DFT results

| Crystal | Space group | Method | Result | expt. |
|---|---|---|---|---|
| SrZrO₃ (strontium zirconate) | P2₁/m | hybrid DFT (HSE06) | calculated band gap 5.2 eV | - |
| Ti₂PtS₄Se₂ | P3m1 | vdW-DF3-opt1 | energy of formation -1.1 eV per atom | - |
| Mg3BN3 | P63/mmc | r2SCAN+rVV10 | volume 12 Å³ per atom | volume = 12.46 Å³/atom (diffraction) |
| Ti3Se4Te2 | P3m1 | optB88-vdW | volume 24 Å³ per atom | - |
| CsLiMgTe₂ | C2/m | DFT (r2SCAN) | mean electron mass 0.29 electron masses | - |
| Ta₄Ge₃P | C2 | DFT (LDA) | density of states within about 0.4 eV of the Fermi level 0.711 states/eV per atom | - |
| Pd₂Zn₃ | P-3m1 | DFT (r2SCAN) | lowest optical phonon at the zone centre (negative if imaginary) 98.92 cm⁻¹ | - |
| TiAs₂S₆ | R3 | HSE06+D3 | calculated band gap 2.2 eV | - |